DFT results

Task: estimate the r²SCAN result for GaYO3 (R-3c, No. 167).
Answer: electron effective mass 0.53 m_e

Task: estimate the r2SCAN+rVV10 result for a neutral Al antisite on the Mo site (AlMo) (next to 9 Al and 3 Ni) in Al9NiMo2 (P1, No. 1) (36-atom supercell).
Answer: density of states within about 0.4 eV of the Fermi level 0.318 states/eV per atom

Q: What does DD-r2SCANH give for Au substituting for Zn in ZnCrPO5 (P-1) (1 in 4)?
A: The calculated widest gap near the Fermi level is 2.502 eV, the calculated gap between filled and empty levels is 1.847 eV, the net spin moment of the cell is 1 μB and the largest spin moment on one atom is 2.851 μB.

Q: What does AM05 give for the NiCo2Fe2 (11-20) surface (R3m, No. 160) (3.7 Å thin film)?
A: The magnetic moment is 1.98 μB/atom.

Q: What does PBEsol give for a neutral vanadium antisite on the Ti site in Pd9VTi2 (P4/mmm, No. 123) (48-atom supercell)?
A: The density of states within about 0.4 eV of the Fermi level is 0.676 states/eV per atom, the spin polarisation near the Fermi level is 60.26 %, the net spin moment of the cell is 6.652 μB and the largest spin moment on one atom is 1.506 μB.

Task: estimate the optB88-vdW result for CrPdO4 (I4_1md, No. 109) (remark: doubtful: it includes the strain energy of another functional's geometry).
Answer: formation energy -1.36 eV/atom

Task: estimate the r²SCAN result for LiRuO3 (C2/m).
Answer: density of states within about 0.4 eV of the Fermi level 0.444 states/eV per atom

Task: estimate the PBEsol result for CuCN2 (Cmcm).
Answer: volume 10.7 Å³/atom
Experiment gives it a volume of 10.86 Å³/atom (diffraction).

Task: estimate the GAM result for vanadium-site Ti (Ti_V) in WV2 (I4/mmm, No. 139) (on 1 of 18 sublattice sites).
Answer: density of states within about 0.4 eV of the Fermi level 1.245 states/eV per atom

Q: What does MVS give for Sc6Mg2O (Fm-3m, No. 225)?
A: The density of states within about 0.2 eV of the Fermi level is 0.873 states/eV per atom.

Q: What does PBEsol give for the NiY2F8 (1 1 0) surface (C2/m, No. 12) (11.0 Å thin film)?
A: The largest spin moment on one atom is 1.671 μB.

Q: What does r²SCAN give for a neutral vacant Se site (VSe) (site 3 of 3) in Sn3WS4Se4 (Cm, No. 8) (24-atom supercell)?
A: The density of states within about 0.4 eV of the Fermi level is 0.360 states/eV per atom.